Calculations on ZrScGa<sub>4</sub> (No. 191) with r²SCAN-L (remark: doubtful: it includes the strain energy of another functional's geometry) yield an E<sub>f</sub> of -0.5 eV atom⁻¹.
With r2SCAN, we obtain for lanthanum vanadium trioxide (LaVO<sub>3</sub>) (No. 12) a mean bond length between the V site and its 6 nearest neighbours of 1.993 angstrom.
Calculations on Rb<sub>3</sub>SbO<sub>4</sub> (No. 44) with HLE16 (remark: doubtful) yield a direction-averaged hole mass m<sub>h</sub> (harmonic mean) of 5.408 m_e.
With rev-vdW-DF2, we obtain for PbSnSeTe (No. 186) a theoretical minimum vertical band gap of 0.564 eV.
Calculations on platinum triiodide (PtI<sub>3</sub>) (No. 150) with HSE06 yield a theoretical VBM–CBM gap of 0.0 eV.
Calculations on Mg<sub>2</sub>CdBN<sub>3</sub> (No. 194) (with the lattice vectors of Mg<sub>2</sub>ZnBN<sub>3</sub>) with PBEsol yield an average distance from each atom to its closest neighbor of 1.739 angstrom and a mean bond length between the Cd site and its 3 nearest neighbours of 1.984 angstrom.
Calculations on D019 Ni<sub>3</sub>Sn (+2% [11-20] uniaxial strain) with r2SCAN yield a density of states within about 0.2 eV of the Fermi energy of 0.589 states/eV per atom, an energy relative to the unstrained structure of 3.074 meV/atom and a σ (uniaxial, tension positive) of 3.894 GPa.
Experimentally, CuAl0.5Ga0.5Se2 (alloy) has a band gap of 2.21 eV (single crystal, 10 K, from A exciton series, wavelength-modulated reflectivity). Calculations on Cu<sub>2</sub>GaAlSe<sub>4</sub> (No. 42) with PBEsol+D3(BJ) yield a theoretical VBM–CBM gap of 0.2 eV.
Calculations on TiCoPtCu (Pmmm) (at 6 GPa) with OFR2 yield a density of states within about 0.2 eV of the Fermi energy of 0.243 states/eV per atom and a Fermi velocity averaged over the Fermi surface of 3.463 10⁵ m/s.
With PET-OMAD-S+D3(BJ) (machine-learned potential), we obtain for XeF4 (I4/m) a V/N of 16 Å3/atom.
Calculations on Fe-langasite Sr<sub>3</sub>Fe<sub>3</sub>Si<sub>2</sub>SbO<sub>14</sub> (120-degree spin ordering) with PBEsol yield an average distance from each atom to its closest neighbor of 1.852 angstrom.
Calculations on monogermane (GeH<sub>4</sub>) (No. 15) with mTASK yield a median ħω of optical transitions of 7.624 eV.
With rev-vdW-DF2, we obtain for Ta<sub>2</sub>NbW<sub>5</sub> (No. 42) (remark: doubtful: it includes the strain energy of another functional's geometry) a ΔE vs. I4/mmm order of 6.306 meV/atom.
Calculations on Hf<sub>3</sub>GaC (No. 221) with r2SCAN yield a V/N of 17 Å3/atom.
Experiment gives Ca3SiO (Pnma) a band gap of 0.87 eV (powder, diffuse reflectance). Calculations on Ca3SiO (Pnma) with HSE06 yield a theoretical VBM–CBM gap of 0.7 eV.
Calculations on CaRhSe3 (Cmcm) with r2SCAN yield an E<sub>f</sub> of -1.0 eV atom⁻¹.